Computed values

[DFT-PBE] Pd₅PtGe₂Si in Pm, monoclinic, -1% uniaxial strain along [100]: lattice constant a = 6.575 angstrom, length of lattice vector b = 3.565 angstrom, lattice parameter c = 6.674 angstrom, density ρ = 10.92 g/cm3, average nearest-neighbor distance = 2.496 angstrom, smallest first-neighbour distance of silicon = 2.465 angstrom
[DFT-HSE06] GeSb2Te4, sheet (remark: doubtful: the step to a band edge, which was taken from another method's bands, may not hold here): calculated band gap = 0.5 eV
[DFT-r2SCAN] MgLi₄GeO₄ in C2/m, monoclinic (remark: doubtful: it includes the strain energy of another functional's geometry): E_form = -1.8 eV atom⁻¹
[DFT-PBEsol] In3Na5O4 in C2/m: density of states within about 0.4 eV of the Fermi energy = 0.232 states/eV per atom
[PBE0] In4P3As in Amm2: calculated minimum vertical band gap = 1.790 eV
[DFT-PBEsol] Ga₂B₃P₅ in Imm2, orthorhombic, +2.4% uniaxial strain along [001]: V/N = 15 A^3/atom
[DFT-PBE] Co₄Sc₄Ge₇ in I4/mmm, tetragonal: E_form = -0.6 eV atom⁻¹
[DFT (LDA)] AgTi₂ in I4/mmm, tetragonal: minimum optical phonon frequency ω_min at the Γ point (imaginary modes negative) = 131.0 cm⁻¹
[DFT-PBE] Na2PdC2 in P-3m1, +2% biaxial strain in the (0001) plane: calculated band gap = 0.8 eV [experiment: unstrained Na2PdC2 (P-3m1): smallest direct gap 2.09 eV (powder, diffuse reflectance)]
[DFT (LDA)] Ta₄HfC₅ in R3̄m, rhombohedral: calculated band gap = 0.0 eV
[MACE-MPA-0 (machine-learned potential)] GaInS₃ in R3̄, rhombohedral (remark: without LO-TO splitting): highest phonon wavenumber at q = 0 (without LO–TO splitting) = 320 cm⁻¹
[DFT-PBEsol] Sn2PbSi in R3m: E_form = 0.2 eV atom⁻¹
[DFT-PBE] Zn₃Mn in P4/mmm, tetragonal, +2.25% biaxial strain in the (100) plane: lattice parameter c = 3.746 angstrom, density ρ = 7.371 g/cm3, average nearest-neighbor distance = 2.671 angstrom, smallest first-neighbour distance of zinc = 2.671 angstrom, longest Zn–X distance (X = first-shell neighbor) = 2.749 angstrom, strain along the (100) plane normal = -1.824 %
[DFT-PBE] In₇PAs₃Sb₃ in Imm2, orthorhombic: V/N = 32 A^3/atom
[DFT (LDA)] RbF in P6₃/mmc, hexagonal (remark: doubtful: it includes the strain energy of another functional's geometry): total-energy difference E − E_Pm3̄m = 0.49 meV atom⁻¹
[PBE+D3(BJ)] NbAsI in P3m1: calculated band gap = 0.0 eV